Calculations on LiTaO3 (space group P4/mbm) with SevenNet-l3i5+D3(BJ) (machine-learned potential) yield a formation enthalpy of -2.65 eV per atom. When LiTaO3 (hexagonal, R3c) is measured, the formation enthalpy is -1419.2 kJ/mol (298 K).
With SevenNet-0 (machine-learned potential), we obtain for Ca2HfSnO6 (space group Amm2) an atomic volume of 13.9 Å³/atom.
Calculations on TiSi (space group Cmmm) (ε_[001] = -1%, uniaxial) with PET-OMAD-S (machine-learned potential) yield an atomic volume of 14.1 Å³/atom.
Calculations on delta-HAlO2 (space group Pmn21) (pressurized to 10 GPa) with SCAN yield a calculated energy gap of 7.57 eV.
With r²SCAN, we obtain for ZrTiN2 (space group P4/mmm) a N(E) within ~0.2 eV of E_F of 0.412 states/eV per atom and a Fermi-surface average of v_F of 7.395 10⁵ m/s.
Calculations on FeNi (space group Pm-3m) with vdW-DF-cx yield an atomic volume of 11.2 Å³/atom. In the lab, FeNi (P4/mmm) shows a volume of 11.49 Å³/atom (diffraction).
With GGA-PBEsol, we obtain for paraelectric LiNbO3 (ε_biax = -1.5% in the (11-20) plane, all other strains zero) an E_strained − E_unstrained of 6.362 meV atom⁻¹ and a mean in-plane normal stress in the tension-positive convention of -5.987 GPa.
With GGA-PBEsol, we obtain for Fe2Co5Ni (space group P4/mmm) a net magnetization of 1.67 μ_B/atom.
With GGA-PBE, we obtain for Ga3ScO6 (space group R3) a CBM effective mass of 0.32 m0.
With PBE0, we obtain for MoSeTe (space group P3m1) (ordered, space group P3m1, 14% unlike pairs) (remark: doubtful: it includes the strain energy of another functional's geometry) an energy relative to the ordered P-6m2 structure of -3.476 meV atom⁻¹.
Calculations on ThPt2Si2 (space group I4/mmm) (-2.4% biaxial strain parallel to (100)) with PET-MAD-S 1.6 (machine-learned potential) yield an E_strained − E_unstrained of 17.74 meV atom⁻¹ and a mean in-plane normal stress in the tension-positive convention of -6.840 GPa.
With GGA-PBEsol, we obtain for a sheet of In2SeS a lattice constant a of 3.919 Å, an average nearest-neighbor distance of 2.580 Å, a thickness t measured between outermost atomic centres of 5.248 Å, a shortest In nearest-neighbour distance of 2.536 Å and a maximum first-shell In–neighbour separation r_max of 2.775 Å.